Relaxed structures from a DFT study of interstitial Ar in MgO (Fm-3m)

They can include metastable forms and reference structures, such as a clean host or a free molecule. Learned potentials proposed many of the starting structures, and made any amorphous part.

A periodic cell (ArMg80O80, charge +1, atomic moments summing to 0.9 μB), relaxed in r2SCAN:
161
Lattice="-4.204 8.408 8.408 -8.408 8.408 -4.204 -4.204 -8.408 8.408" pbc="T T T"
O -4.208 4.194 -2.087
Mg -8.412 6.308 -2.089
O -6.316 6.307 -2.084
O -8.405 8.397 -2.102
O -4.206 2.103 0.006
Mg -2.1 2.098 -0.002
O -10.507 4.21 0.003
Mg -8.406 4.228 0.003
O -6.3 4.21 0.002
Mg -4.207 4.198 -0.001
Mg -10.498 6.309 0.005
O -8.404 6.309 -0.002
Mg -6.311 6.308 -0.004
Mg -8.407 8.403 0
Mg -6.308 0.017 2.124
O -4.218 -0.019 2.102
Mg -2.103 -0.003 2.105
O -10.502 2.095 2.098
Mg -8.412 2.137 2.139
O -6.314 2.101 2.103
Mg -4.211 2.089 2.103
O -2.14 2.065 2.103
Mg -10.505 4.198 2.093
O -8.408 4.208 2.101
Mg -6.316 4.206 2.102
O -4.213 4.203 2.107
O -10.503 6.31 2.065
Mg -8.388 6.312 2.079
O -6.304 6.306 2.075
Mg -10.501 8.432 2.075
O -8.407 8.412 2.09
Mg -6.315 8.406 2.109
O -10.505 10.537 2.078
Mg -8.403 10.501 2.106
Mg -10.504 12.617 2.094
Mg -10.471 6.319 4.071
O -8.346 6.311 4.13
O -10.515 8.463 4.138
O -4.201 -2.099 4.21
O -10.505 -0.005 4.215
O -6.315 -0.002 4.211
Mg -4.202 0.008 4.207
O -2.107 -0.002 4.198
Mg -10.513 2.108 4.215
O -8.411 2.109 4.216
Mg -6.315 2.104 4.215
O -4.211 2.101 4.2
Mg -2.107 2.096 4.194
O -10.515 4.207 4.192
Mg -8.411 4.218 4.21
O -6.317 4.191 4.205
Mg -4.256 4.164 4.205
Mg -6.328 6.308 4.182
O -4.328 6.303 4.198
Mg -8.409 8.411 4.199
O -6.311 8.416 4.208
Mg -10.503 10.52 4.187
O -8.409 10.521 4.203
O -10.506 12.617 4.211
O -12.62 14.712 4.223
Mg -6.267 -2.1 4.262
Mg -8.414 0.042 4.263
O -10.157 6.527 5.949
Mg -12.731 6.309 6.037
O -12.746 4.036 6.203
Mg -6.304 -4.213 6.309
O -4.199 -4.208 6.298
Mg -8.418 -2.102 6.344
O -6.304 -2.102 6.309
Mg -4.2 -2.1 6.285
Mg -10.507 0.004 6.317
O -8.402 0.008 6.326
Mg -6.301 0.007 6.311
O -4.204 0.012 6.29
Mg -12.625 2.045 6.264
O -10.506 2.099 6.31
Mg -8.409 2.112 6.321
O -6.301 2.098 6.311
Mg -4.201 2.109 6.299
Mg -10.505 4.23 6.307
O -8.397 4.209 6.322
Mg -6.303 4.19 6.312
O -4.206 4.207 6.301
Mg -8.284 6.317 6.279
O -6.285 6.302 6.318
O -12.617 8.394 6.324
Mg -10.483 8.432 6.277
Mg -6.295 8.425 6.307
O -8.353 8.456 6.316
O -10.516 10.51 6.313
Mg -8.396 10.51 6.308
Mg -12.61 10.551 6.271
O -12.606 12.619 6.305
Mg -10.51 12.615 6.315
Mg -4.242 6.304 6.35
O -11.405 5.746 7.21
O -4.209 -2.101 8.326
Mg -12.482 4.015 8.284
O -4.201 -6.343 8.373
Mg -4.212 -4.255 8.378
O -6.329 -4.201 8.388
O -8.406 -2.101 8.408
Mg -6.341 -2.109 8.357
O -10.5 -0.011 8.412
Mg -8.398 0.001 8.414
O -6.288 -0.016 8.416
Mg -4.187 0.029 8.368
Mg -10.463 2.045 8.429
O -12.609 2.058 8.405
O -8.364 2.066 8.423
Mg -6.295 2.094 8.41
O -4.2 2.11 8.402
Mg -8.375 4.154 8.431
O -6.293 4.195 8.416
Mg -4.203 4.203 8.408
O -8.328 6.306 8.429
Mg -6.284 6.303 8.434
O -10.528 8.393 8.419
Mg -8.369 8.435 8.403
O -6.294 8.408 8.412
Mg -4.205 8.406 8.407
Mg -12.579 8.69 8.379
Mg -10.476 10.548 8.413
O -12.606 10.589 8.407
O -10.404 4.033 8.548
Mg -10.241 6.315 8.541
Ar -12.898 6.44 8.706
Mg -6.333 -4.248 10.493
Mg -8.461 -2.104 10.467
O -6.324 -2.102 10.534
O -8.405 -0.009 10.52
Mg -6.318 0.017 10.51
O -10.509 2.066 10.55
Mg -8.407 2.099 10.518
O -6.293 2.1 10.523
O -12.605 4.247 10.506
Mg -10.493 4.16 10.542
O -8.38 4.207 10.543
Mg -6.294 4.205 10.519
O -10.536 6.307 10.538
O -6.293 6.308 10.53
Mg -14.724 8.409 10.525
O -12.612 8.406 10.53
O -14.758 6.305 10.56
Mg -8.352 6.298 10.561
Mg -12.593 6.29 10.88
O -6.302 -4.162 12.602
Mg -6.667 -2.12 12.59
Mg -8.455 0.038 12.615
O -6.316 -0.004 12.613
Mg -10.516 2.098 12.622
O -8.408 2.105 12.616
Mg -6.332 2.134 12.618
O -10.516 4.212 12.623
Mg -8.403 4.199 12.623
Mg -12.615 4.166 12.665
Mg -14.759 6.306 12.666
O -12.612 6.308 12.746
O -8.408 -0.008 14.707
O -10.5 2.111 14.714
Mg -8.407 2.098 14.712

A periodic cell (ArMg39O39), relaxed in r2SCAN with forces of up to 0.16 eV/Å left:
79
Lattice="-6.306 4.204 6.306 -6.306 -6.306 4.204 6.306 4.204 6.306" pbc="T T T"
Mg -1.892 -0.193 1.918
O -2.097 -2.144 2.103
O 0.051 -0.016 2.091
Ar -3.172 1.043 3.195
Mg -4.2 -4.199 4.204
O -4.218 -2.145 4.219
Mg -2.072 -2.148 4.232
Mg 0.065 -0.028 4.23
O 0.057 2.118 4.206
Mg 2.113 2.087 4.201
Mg -4.447 -0.225 4.408
O -1.834 -0.245 4.426
Mg -1.87 2.316 4.39
O -4.472 2.36 4.43
Mg -6.255 -4.185 6.272
O -4.197 -4.201 6.318
Mg -4.184 -2.136 6.347
O -6.248 -2.044 6.299
Mg -6.35 0.023 6.343
O -4.212 0.001 6.337
Mg -2.075 -0.016 6.338
O 2.12 2.048 6.257
Mg -4.231 2.137 6.335
O -2.091 2.118 6.327
Mg 2.079 4.17 6.266
O -2.121 -2.15 6.355
O 0.055 0.013 6.351
O -6.371 2.101 6.366
Mg 0.052 2.095 6.35
O 1.861 3.97 8.179
O -8.399 -2.057 8.4
Mg -6.264 -2.061 8.383
O -4.197 -2.103 8.413
Mg -2.11 -2.101 8.412
Mg -8.416 0 8.406
O -6.304 -0.001 8.404
Mg -4.195 0.002 8.403
O -2.123 0.002 8.402
Mg -0.005 0 8.404
Mg -6.272 2.066 8.427
O -4.198 2.104 8.392
Mg -2.11 2.102 8.394
O -0.053 2.054 8.417
Mg 2.077 2.055 8.39
Mg -4.194 4.217 8.402
O -2.109 4.215 8.4
Mg -0.053 4.172 8.378
O -6.366 -2.106 10.444
Mg -8.429 -2.06 10.533
O -2.093 -2.121 10.479
O -8.412 0.006 10.509
Mg -6.337 -0.024 10.472
O -4.208 -0.007 10.468
Mg -2.081 0.007 10.468
O 0.045 -0.014 10.463
O -6.237 2.033 10.508
Mg -0.061 2.045 10.5
Mg -4.183 2.124 10.464
O -2.122 2.14 10.456
O -4.192 4.197 10.49
Mg -2.113 4.2 10.494
O -0.059 4.194 10.522
O -2.113 6.291 10.511
Mg -0.063 6.341 10.529
O -10.493 -2.045 10.554
Mg -4.414 0.196 12.414
O -1.871 0.213 12.393
Mg -8.417 -0.002 12.621
O -6.355 0.004 12.593
Mg -6.356 2.149 12.613
O -4.213 2.137 12.59
Mg -2.08 2.137 12.577
Mg -4.197 4.196 12.607
O -2.11 4.194 12.608
Mg -2.123 6.266 12.586
O -6.367 2.157 14.698
Mg -4.234 2.156 14.725
O -4.187 4.206 14.712
Mg -6.26 2.104 16.767

A periodic cell (ArMg39O39, charge +2), relaxed in HSE06 with forces of up to 0.43 eV/Å left:
79
Lattice="-6.306 4.204 6.306 -6.306 -6.306 4.204 6.306 4.204 6.306" pbc="T T T"
O -2.131 -2.195 2.146
Mg -2.136 -0.296 2.137
O -0.053 -0.076 2.212
Mg -4.091 -4.21 4.202
O -4.173 -2.051 4.23
Mg -4.222 0.01 4.226
O -2.131 0.036 4.224
Mg -0.036 -0.035 4.25
O -4.237 2.102 4.236
Mg -2.125 -2.126 4.266
O -0.062 2.093 4.251
Mg 2.109 2.096 4.285
Mg -2.145 2.101 4.539
O -4.173 -4.219 6.332
O -6.36 -2.149 6.325
Mg -4.215 -2.087 6.316
O -2.138 -2.108 6.338
Mg -6.318 0.02 6.333
O -4.245 0.001 6.327
Mg -2.154 -0.036 6.345
O -0.041 -0.011 6.304
O 2.053 2.086 6.343
O -0.046 4.203 6.331
Mg 2.041 4.171 6.346
O -6.345 2.082 6.357
Mg -4.265 2.095 6.378
O -2.149 2.098 6.424
Mg -0.01 2.112 6.36
Mg -6.359 4.087 6.365
O 4.092 4.132 6.364
O -4.255 4.203 6.352
Mg -2.136 4.211 6.378
Mg -6.067 -4.232 6.494
Mg -0.007 -0.011 8.293
O -8.441 -2.147 8.415
Mg -6.343 -2.109 8.443
O -4.248 -2.116 8.428
Mg -2.145 -2.147 8.424
Mg -8.433 -0.013 8.437
O -6.345 -0.03 8.424
Mg -4.284 -0.027 8.391
O -2.133 -0.028 8.383
Mg -2.125 2.104 8.445
O -0.03 2.143 8.395
Mg 2.045 2.062 8.448
Mg -0.068 4.178 8.427
O 2.081 4.234 8.444
Mg -6.319 2.048 8.475
O -4.236 2.063 8.463
Mg -4.227 4.151 8.451
O -2.149 4.187 8.454
O 0.327 0.336 10.183
Mg -2.298 -0.041 10.277
O -8.419 -0.027 10.536
Mg -6.374 -0.021 10.512
Mg -0.013 2.218 10.53
O -4.232 4.194 10.547
Mg -2.146 4.228 10.51
O -0.039 4.222 10.54
O -2.141 6.3 10.55
O -4.262 -0.021 10.57
O -2.133 2.046 10.563
O -6.347 2.066 10.565
Mg -4.254 2.092 10.553
Mg -0.068 6.299 10.577
O -0.527 -0.361 11.036
Mg -6.377 2.104 12.642
O -4.223 2.054 12.639
Mg -2.126 2.346 12.621
Mg -4.249 4.211 12.624
O -2.122 4.248 12.615
Mg -2.159 6.271 12.633
Mg -8.447 -0.012 12.659
O -6.434 -0.012 12.655
Mg -4.548 -0.011 12.655
Ar -2.228 -0.019 12.735
Mg -4.247 2.097 14.749
O -4.184 4.177 14.677
O -6.352 2.1 14.764

A periodic cell (ArMg39O39, charge +1, net moment 1 μB), relaxed in HSE06 with forces of up to 0.15 eV/Å left:
79
Lattice="-6.306 4.204 6.306 -6.306 -6.306 4.204 6.306 4.204 6.306" pbc="T T T"
Mg -2.005 -0.187 2.009
O -2.118 -2.141 2.131
O 0.077 -0.177 2.266
Mg -6.329 -6.281 4.238
Mg -4.11 -4.204 4.191
O -4.166 -2.053 4.225
Mg -2.117 -2.092 4.232
Mg -4.218 0.009 4.209
Mg -0.016 -0.039 4.247
O -2.117 0.05 4.221
O -0.057 2.098 4.243
O -4.279 2.099 4.276
Mg 2.112 2.09 4.272
Mg -2.118 2.09 4.58
O 4.034 4.041 6.235
O -4.165 -4.213 6.336
O -6.354 -2.125 6.326
Mg -4.211 -2.082 6.307
O -2.141 -2.102 6.327
Mg -6.303 0.022 6.313
O -4.236 0.003 6.322
O -0.043 -0.005 6.308
O 2.04 2.071 6.332
O -4.22 4.195 6.348
O -0.044 4.203 6.33
Mg 2.044 4.162 6.328
Mg -2.148 -0.037 6.351
O -6.341 2.101 6.353
Mg -4.277 2.107 6.378
O -2.135 2.097 6.439
Mg 0 2.106 6.363
Mg -2.135 4.222 6.374
Mg -6.067 -4.198 6.457
Mg 0.005 -0.008 8.32
Mg -2.149 -2.159 8.416
O -8.429 -2.118 8.441
Mg -6.341 -2.102 8.437
O -4.266 -2.117 8.402
Mg -8.426 0.012 8.432
O -6.338 -0.021 8.419
Mg -4.268 -0.032 8.393
O -2.137 -0.033 8.377
Mg -2.123 2.096 8.444
O -0.025 2.135 8.396
Mg 2.075 2.087 8.44
O -2.142 4.181 8.445
Mg -0.067 4.165 8.436
O 2.082 4.245 8.427
Mg -6.301 2.048 8.461
O -4.208 2.037 8.462
Mg -4.215 4.141 8.456
O 0.328 0.204 10.189
Mg -2.265 -0.022 10.282
O -8.422 -0.011 10.527
Mg -6.38 -0.016 10.505
Mg -4.255 2.093 10.548
Mg 0.004 2.11 10.515
Mg -2.13 4.219 10.5
O -0.035 4.195 10.532
O -2.137 6.275 10.52
O -4.26 -0.022 10.565
O -6.342 2.05 10.578
O -2.136 2.064 10.556
O -4.209 4.191 10.562
Mg -0.071 6.307 10.59
O -0.91 -0.555 11.427
Mg -8.453 -0.009 12.646
O -6.456 -0.02 12.648
Mg -4.597 -0.023 12.627
Mg -6.383 2.111 12.642
O -4.25 2.08 12.635
Mg -2.102 2.368 12.601
Mg -4.245 4.211 12.624
O -2.106 4.259 12.613
Mg -2.147 6.272 12.614
Ar -2.419 0.119 12.915
O -6.347 2.094 14.732
Mg -4.24 2.101 14.747
O -4.157 4.186 14.658

A periodic cell (ArMg39O39), relaxed in HSE06:
79
Lattice="-6.306 4.204 6.306 -6.306 -6.306 4.204 6.306 4.204 6.306" pbc="T T T"
O -2.125 -2.139 2.135
Mg -2.095 -0.183 2.109
O 0.216 -0.239 2.265
Mg -4.172 -4.206 4.167
O -4.18 -2.057 4.217
Mg -2.117 -2.104 4.239
Mg -4.229 0.014 4.224
O -2.117 0.032 4.23
Mg 0.015 -0.035 4.211
O -0.046 2.096 4.222
Mg 2.094 2.093 4.231
Mg -6.417 -6.205 4.334
O -4.303 2.082 4.302
Mg -2.053 2.034 4.582
O 4.038 3.996 6.092
Mg -6.134 -4.237 6.3
O -4.18 -4.204 6.32
O -6.353 -2.103 6.308
Mg -4.226 -2.092 6.304
O -2.138 -2.1 6.313
Mg -6.279 0.044 6.314
O -4.222 -0.002 6.324
O -0.048 0.015 6.306
O 2.042 2.076 6.324
O -4.203 4.198 6.336
O -0.024 4.203 6.328
Mg 2.082 4.17 6.29
Mg -2.134 -0.039 6.362
O -6.34 2.098 6.352
Mg -4.278 2.126 6.373
O -2.117 2.095 6.44
Mg 0.014 2.105 6.362
Mg -2.131 4.231 6.354
Mg -2.132 -2.161 8.371
Mg -6.337 -2.11 8.417
O -4.276 -2.115 8.372
Mg -8.426 0.02 8.441
O -6.324 -0.014 8.417
Mg -4.227 -0.034 8.418
O -2.117 -0.032 8.389
Mg 0.031 -0.015 8.375
Mg -6.283 2.046 8.447
O -0.014 2.124 8.402
Mg 2.076 2.084 8.427
Mg -4.173 4.14 8.44
O -2.124 4.175 8.425
Mg -0.065 4.157 8.429
O 2.076 4.228 8.425
O -8.405 -2.046 8.495
O -4.167 2.014 8.455
Mg -2.113 2.073 8.451
Mg -2.097 -0.069 10.349
O 0.215 0.122 10.297
O -8.433 0.007 10.531
Mg -6.376 -0.016 10.488
Mg -4.232 2.087 10.538
Mg 0.02 2.077 10.498
Mg -2.114 4.235 10.478
O -0.027 4.192 10.525
O -2.131 6.26 10.469
O -4.235 -0.024 10.555
O -6.341 2.044 10.567
O -2.112 2.081 10.553
O -4.176 4.198 10.561
Mg -0.061 6.329 10.59
O -1.288 -0.832 11.82
Mg -2.048 2.445 12.546
Mg -4.597 -0.074 12.561
Mg -8.457 -0.008 12.62
O -6.453 -0.026 12.626
Mg -6.363 2.128 12.631
O -4.302 2.156 12.609
Mg -4.254 4.221 12.616
O -2.096 4.302 12.612
Mg -2.134 6.287 12.592
Ar -2.554 0.407 13.048
O -6.334 2.094 14.706
Mg -4.246 2.098 14.75
O -4.165 4.199 14.663

A periodic cell (ArMg39O39, charge +4), relaxed in HSE06 with forces of up to 0.26 eV/Å left:
79
Lattice="-6.306 4.204 6.306 -6.306 -6.306 4.204 6.306 4.204 6.306" pbc="T T T"
O -2.133 -2.19 2.146
O -0.06 0.031 2.13
Mg -2.155 -0.291 2.154
Mg -4.002 -4.244 4.241
O -4.25 -2.131 4.23
Mg -4.241 0.025 4.229
O -2.148 0.012 4.208
Mg -0.037 -0.025 4.247
O -4.233 2.103 4.233
Mg -2.103 -2.135 4.261
O -0.063 2.09 4.278
Mg 2.132 2.103 4.307
Mg -2.158 2.103 4.541
O -4.162 -4.217 6.326
O -6.368 -2.176 6.319
Mg -4.209 -2.095 6.336
O -2.139 -2.106 6.323
Mg -6.324 0.022 6.332
O -4.251 -0.015 6.313
Mg -2.169 -0.039 6.326
O -0.039 -0.008 6.275
Mg -6.335 4.044 6.347
O -6.346 2.074 6.363
Mg -4.259 2.081 6.376
O -2.147 2.093 6.431
Mg -0.015 2.102 6.35
O 2.071 2.102 6.362
O -4.254 4.207 6.355
Mg -2.11 4.196 6.384
O -0.044 4.175 6.36
Mg 2.02 4.179 6.354
O 4.174 4.235 6.38
Mg -6.042 -4.222 6.573
Mg -0.048 -0.038 8.207
O -8.439 -2.148 8.421
O -4.246 -2.12 8.444
Mg -2.145 -2.138 8.407
Mg -8.419 -0.02 8.438
O -6.347 -0.045 8.416
Mg -4.305 -0.034 8.371
O -2.133 -0.029 8.373
Mg 2.052 2.046 8.441
Mg -2.153 2.101 8.442
Mg -0.068 4.191 8.442
O 2.079 4.213 8.448
Mg -6.346 -2.11 8.466
Mg -6.321 2.034 8.462
O -4.25 2.066 8.458
O -0.037 2.068 8.465
Mg -4.201 4.156 8.454
O -2.135 4.18 8.46
O 0.39 0.113 10.122
Mg -2.386 -0.023 10.252
O -8.383 -0.029 10.535
Mg -6.364 -0.023 10.518
O -6.348 2.092 10.531
Mg -4.277 2.105 10.545
Mg -0.04 2.252 10.548
O -4.236 4.203 10.538
Mg -2.152 4.244 10.514
O -0.045 4.225 10.543
O -4.293 -0.021 10.576
O -2.133 2.027 10.57
O -2.133 6.315 10.568
Mg -0.067 6.297 10.574
O -0.527 -0.057 11.027
Mg -6.374 2.096 12.614
O -4.23 2.061 12.636
Mg -2.152 2.348 12.644
Mg -4.244 4.207 12.614
O -2.129 4.247 12.62
Mg -2.144 6.262 12.64
Mg -8.433 -0.008 12.671
O -6.433 -0.001 12.664
Mg -4.547 -0.005 12.664
Ar -2.215 -0.022 12.723
Mg -4.24 2.09 14.746
O -4.206 4.165 14.7
O -6.352 2.113 14.77

A periodic cell (ArMg39O39, charge +3, net moment 1 μB), relaxed in HSE06 with forces of up to 0.38 eV/Å left:
79
Lattice="-6.306 4.204 6.306 -6.306 -6.306 4.204 6.306 4.204 6.306" pbc="T T T"
O -2.133 -2.189 2.146
Mg -2.146 -0.29 2.143
O -0.056 0.006 2.15
Mg -4.02 -4.221 4.224
O -4.225 -2.106 4.233
Mg -4.231 0.01 4.227
O -2.14 0.026 4.209
Mg -0.038 -0.03 4.247
O -4.231 2.102 4.232
Mg -2.121 -2.126 4.263
O -0.061 2.094 4.277
Mg 2.127 2.1 4.306
Mg -2.15 2.102 4.547
O -4.166 -4.216 6.326
O -6.361 -2.167 6.318
Mg -4.212 -2.091 6.327
O -2.14 -2.108 6.33
Mg -6.324 0.02 6.33
O -4.249 -0.01 6.319
Mg -2.163 -0.037 6.328
O -0.041 -0.011 6.282
Mg -6.341 4.052 6.347
O -0.043 4.187 6.35
O -6.345 2.077 6.357
Mg -4.259 2.085 6.375
O -2.146 2.093 6.433
Mg -0.011 2.109 6.361
O 2.067 2.095 6.358
O -4.253 4.206 6.355
Mg -2.12 4.203 6.378
Mg 2.034 4.173 6.351
O 4.153 4.206 6.371
Mg -6.045 -4.22 6.57
Mg -0.032 -0.026 8.222
O -8.441 -2.148 8.414
O -4.245 -2.115 8.439
Mg -2.142 -2.143 8.412
Mg -8.431 -0.015 8.435
O -6.35 -0.036 8.417
Mg -4.304 -0.027 8.374
O -2.13 -0.03 8.375
Mg -2.14 2.101 8.446
O -0.035 2.086 8.448
Mg 2.049 2.052 8.447
Mg -0.065 4.178 8.434
O 2.083 4.221 8.445
Mg -6.346 -2.104 8.46
Mg -6.324 2.044 8.465
O -4.247 2.069 8.461
Mg -4.209 4.158 8.45
O -2.14 4.181 8.455
O 0.359 0.119 10.145
Mg -2.377 -0.031 10.255
O -8.392 -0.027 10.537
Mg -6.368 -0.021 10.514
O -6.351 2.085 10.54
Mg -0.018 2.237 10.534
O -4.235 4.201 10.54
Mg -2.148 4.235 10.512
O -0.041 4.219 10.54
O -4.288 -0.021 10.572
O -2.13 2.03 10.564
Mg -4.269 2.103 10.55
O -2.135 6.309 10.562
Mg -0.064 6.294 10.57
O -0.549 -0.127 11.057
Mg -6.376 2.097 12.622
O -4.225 2.055 12.638
Mg -2.136 2.35 12.63
Mg -4.245 4.208 12.622
O -2.128 4.249 12.617
Mg -2.149 6.272 12.639
Mg -8.435 -0.013 12.668
O -6.434 -0.008 12.658
Mg -4.551 -0.012 12.66
Ar -2.226 -0.019 12.735
Mg -4.243 2.094 14.748
O -4.21 4.175 14.702
O -6.352 2.106 14.765

A periodic cell (ArMg39O39, charge +4), relaxed in DD-RSH-CAM:
79
Lattice="-6.306 4.204 6.306 -6.306 -6.306 4.204 6.306 4.204 6.306" pbc="T T T"
O -2.127 -2.186 2.145
O -0.058 0.059 2.119
Mg -2.156 -0.289 2.153
Mg -3.988 -4.239 4.231
O -4.284 -2.169 4.228
Mg -4.234 0.032 4.224
O -2.151 0.012 4.209
O -4.232 2.106 4.236
Mg -2.101 -2.133 4.262
Mg -0.041 -0.025 4.254
O -0.06 2.095 4.289
Mg 2.142 2.11 4.32
Mg -2.154 2.107 4.547
O -4.163 -4.218 6.326
O -6.375 -2.211 6.289
Mg -4.207 -2.106 6.323
O -2.138 -2.106 6.322
Mg -6.328 0.032 6.33
O -4.257 -0.025 6.309
Mg -2.168 -0.043 6.327
O -0.037 -0.011 6.278
O -6.347 2.059 6.365
Mg -4.253 2.074 6.376
O -2.151 2.094 6.429
Mg -0.012 2.105 6.355
O 2.075 2.105 6.365
Mg -6.327 3.986 6.351
O -4.261 4.215 6.355
Mg -2.106 4.199 6.385
O -0.044 4.177 6.361
Mg 2.02 4.18 6.363
Mg -6.027 -4.234 6.608
Mg -0.033 -0.024 8.197
O -8.44 -2.149 8.416
O -4.247 -2.117 8.441
Mg -2.14 -2.129 8.408
Mg -8.428 -0.018 8.431
O -6.348 -0.047 8.408
Mg -4.315 -0.038 8.361
O -2.13 -0.028 8.373
Mg 2.046 2.035 8.447
Mg -2.143 2.099 8.436
Mg -0.07 4.188 8.431
Mg -6.354 -2.108 8.476
Mg -6.319 2.025 8.47
O -4.25 2.069 8.456
O -0.038 2.052 8.474
Mg -4.198 4.161 8.452
O -2.134 4.179 8.462
O 2.076 4.219 8.451
Mg -2.417 -0.015 10.239
O 0.358 0.009 10.165
O -8.382 -0.026 10.535
Mg -6.369 -0.026 10.513
O -6.35 2.093 10.529
Mg -4.284 2.11 10.546
Mg -0.038 2.302 10.526
O -4.235 4.206 10.537
O -0.046 4.236 10.538
Mg -2.159 4.256 10.512
O -2.101 -2.025 10.591
O -4.304 -0.021 10.574
O -2.12 2.009 10.566
O -2.129 6.324 10.578
Mg -0.063 6.291 10.568
O -0.511 -0.002 11.021
Mg -6.374 2.1 12.606
O -4.227 2.06 12.633
Mg -2.154 2.349 12.639
Mg -4.241 4.208 12.621
O -2.124 4.242 12.611
Mg -2.15 6.253 12.648
Mg -8.432 -0.005 12.674
O -6.433 0.004 12.667
Mg -4.555 0 12.664
Ar -2.215 -0.022 12.724
Mg -4.237 2.098 14.742
O -4.205 4.171 14.7
O -6.348 2.126 14.788

A periodic cell (ArMg39O39, charge +4, net moment 2 μB), relaxed in DD-RSH-CAM with forces of up to 0.16 eV/Å left:
79
Lattice="-6.306 4.204 6.306 -6.306 -6.306 4.204 6.306 4.204 6.306" pbc="T T T"
O -2.129 -2.187 2.142
Mg -2.141 -0.29 2.138
O -0.059 0.032 2.118
Mg -4.014 -4.227 4.217
O -4.28 -2.136 4.243
Mg -4.219 0.014 4.222
O -2.139 0.013 4.212
O -4.226 2.094 4.227
Mg -2.117 -2.131 4.254
Mg -0.047 -0.047 4.264
O -0.064 2.097 4.286
Mg 2.136 2.105 4.322
Mg -2.155 2.091 4.545
O -4.163 -4.204 6.323
O -6.381 -2.163 6.341
Mg -4.137 -2.104 6.319
O -2.131 -2.107 6.322
O -4.267 -0.03 6.312
Mg -2.153 -0.038 6.339
O -0.04 -0.015 6.293
Mg -6.337 0.121 6.303
Mg -6.333 4.025 6.318
O -4.23 4.18 6.344
O -6.343 2.089 6.355
Mg -4.246 2.084 6.371
O -2.142 2.084 6.426
Mg -0.013 2.088 6.382
O 2.071 2.105 6.365
Mg -2.133 4.197 6.392
O -0.048 4.177 6.377
Mg 2.046 4.179 6.372
Mg -6.011 -4.344 6.613
Mg -0.022 -0.063 8.236
O -8.426 -2.152 8.398
O -4.263 -2.126 8.427
Mg -2.123 -2.135 8.416
O -6.352 -0.083 8.377
Mg -8.427 -0.017 8.433
Mg -4.311 -0.045 8.363
O -2.126 -0.03 8.385
Mg 2.051 2.04 8.448
Mg -2.15 2.096 8.432
Mg -4.194 4.141 8.439
Mg -0.071 4.197 8.42
O 2.084 4.215 8.448
Mg -6.323 2.041 8.463
O -0.039 2.048 8.463
O -4.256 2.059 8.455
O -2.138 4.179 8.459
Mg -6.353 -2.136 8.592
O 0.342 -0.202 10.246
Mg -2.369 -0.015 10.26
Mg -0.022 2.316 10.428
O -8.391 -0.029 10.527
Mg -6.37 -0.017 10.526
O -6.353 2.079 10.525
Mg -4.287 2.102 10.539
O -4.25 4.208 10.534
O -0.044 4.242 10.539
Mg -2.164 4.253 10.511
Mg -0.067 6.307 10.545
O -2.118 -2.044 10.579
O -4.284 -0.024 10.567
O -2.14 2.078 10.579
O -2.142 6.321 10.566
O -0.49 0.306 11.054
O -6.428 -0.013 12.646
Mg -6.376 2.088 12.621
O -4.242 2.062 12.629
Mg -2.253 2.377 12.633
Mg -4.269 4.229 12.621
O -2.129 4.257 12.619
Mg -2.154 6.278 12.639
Mg -8.428 -0.013 12.665
Mg -4.547 -0.016 12.656
Ar -2.2 -0.009 12.729
O -6.342 2.071 14.729
Mg -4.241 2.077 14.743
O -4.218 4.165 14.711

A periodic cell (ArMg39O39, charge +3, net moment 1 μB), relaxed in DD-RSH-CAM with forces of up to 0.43 eV/Å left:
79
Lattice="-6.306 4.204 6.306 -6.306 -6.306 4.204 6.306 4.204 6.306" pbc="T T T"
O -2.132 -2.193 2.146
Mg -2.147 -0.303 2.143
O -0.059 -0.003 2.154
Mg -4.02 -4.222 4.223
O -4.221 -2.101 4.232
Mg -4.224 0.011 4.227
O -2.138 0.028 4.213
Mg -0.039 -0.032 4.245
O -4.232 2.101 4.232
Mg -2.122 -2.127 4.265
O -0.063 2.094 4.274
Mg 2.127 2.103 4.307
Mg -2.152 2.103 4.552
O -4.173 -4.217 6.322
O -6.363 -2.171 6.315
Mg -4.212 -2.09 6.323
O -2.14 -2.107 6.329
Mg -6.323 0.027 6.334
O -4.249 -0.009 6.323
Mg -2.162 -0.038 6.335
O -0.039 -0.012 6.282
O -0.043 4.189 6.349
O -6.343 2.071 6.356
Mg -4.256 2.085 6.377
O -2.146 2.095 6.432
Mg -0.008 2.112 6.361
O 2.065 2.094 6.354
Mg -6.345 4.029 6.351
O -4.258 4.206 6.355
Mg -2.121 4.203 6.382
Mg 2.037 4.171 6.354
O 4.149 4.199 6.374
Mg -6.045 -4.226 6.571
Mg -0.027 -0.023 8.22
O -8.44 -2.148 8.416
O -4.245 -2.115 8.437
Mg -2.141 -2.143 8.412
Mg -8.431 -0.013 8.435
O -6.348 -0.036 8.42
Mg -4.306 -0.03 8.373
O -2.125 -0.028 8.38
Mg -2.137 2.105 8.445
O -0.033 2.097 8.442
Mg 2.045 2.052 8.449
Mg -4.21 4.153 8.449
Mg -0.068 4.178 8.431
O 2.083 4.228 8.446
Mg -6.346 -2.105 8.46
Mg -6.322 2.043 8.472
O -4.248 2.066 8.461
O -2.141 4.184 8.458
O 0.352 0.145 10.153
Mg -2.378 -0.034 10.253
O -8.395 -0.028 10.536
Mg -6.37 -0.023 10.514
O -6.35 2.081 10.542
Mg -0.017 2.26 10.533
O -4.233 4.202 10.541
Mg -2.151 4.239 10.512
O -0.042 4.225 10.542
O -4.286 -0.022 10.574
O -2.125 2.025 10.566
Mg -4.266 2.102 10.55
O -2.139 6.309 10.56
Mg -0.068 6.293 10.569
O -0.524 -0.15 11.03
Mg -6.379 2.098 12.62
O -4.225 2.056 12.635
Mg -2.136 2.357 12.63
Mg -4.246 4.21 12.623
O -2.129 4.249 12.618
Mg -2.154 6.268 12.639
Mg -8.439 -0.011 12.667
O -6.435 -0.006 12.659
Mg -4.556 -0.009 12.662
Ar -2.22 -0.019 12.728
Mg -4.244 2.095 14.746
O -4.209 4.177 14.703
O -6.354 2.107 14.768
